Simulation summary

Within PBE, AlSb (Pmmn) (+1.6% biaxial strain parallel to (100)) (remark: without LO-TO splitting) is found to have a top zone-centre optical mode of 189 cm⁻¹. In experiments on unstrained AlSb (F-43m), the highest zone-centre phonon is 319 cm⁻¹ (infrared reststrahlen reflectivity).
SiGe (P-6m2) (uniaxially strained by +0.8% along [11-20]) was studied in PBE (remark: without LO-TO splitting), where its top zone-centre optical mode equals 467 cm⁻¹. In experiments on Si0.5Ge0.5 (diamond-type random alloy, Fd-3m), the highest zone-centre phonon is 490 cm⁻¹ (film, 300 K, Raman scattering).
Within SevenNet-l3i5 (machine-learned potential), Pd3PtGe2Sn2 (Pm) (remark: without LO-TO splitting) is found to have a top zone-centre optical mode of 186 cm⁻¹.
Within LDA, Al3As2Sb (P3m1) (remark: without LO-TO splitting) is found to have a top zone-centre optical mode of 374 cm⁻¹.
SrCaSn2O6 (P4/mmm) was studied in SevenNet-0 (machine-learned potential) (remark: without LO-TO splitting), where its top zone-centre optical mode equals 746 cm⁻¹.
Within SevenNet-0 (machine-learned potential), Ba2TiPbO6 (P4/mmm) (remark: without LO-TO splitting) is found to have a top zone-centre optical mode of 619 cm⁻¹.
Al4P2BiSb (Pmm2) (uniaxially strained by -1.2% along [010]) was studied in PBEsol (remark: without LO-TO splitting), where its top zone-centre optical mode equals 384 cm⁻¹.
Hf2WVO8 (C2/m) was studied in MACE-MPA-0 (machine-learned potential) (remark: without LO-TO splitting), where its top zone-centre optical mode equals 701 cm⁻¹.
Within PBEsol, Sc3Y2N5 (I4/mmm) (remark: without LO-TO splitting) is found to have a top zone-centre optical mode of 629 cm⁻¹.
Within PET-OMat-S (machine-learned potential), ZrWGe2Si2 (Amm2) (remark: without LO-TO splitting) is found to have a top zone-centre optical mode of 303 cm⁻¹.
Within PBEsol, TaPbSe2 (P-6m2) (-3% strain along the [11-20] axis, no transverse cell relaxation) (remark: without LO-TO splitting) is found to have a top zone-centre optical mode of 289 cm⁻¹.
Within rev-vdW-DF2, MoSTe (R3m) (-1.6% biaxial strain in the (0001) plane) (remark: without LO-TO splitting) is found to have a top zone-centre optical mode of 410 cm⁻¹.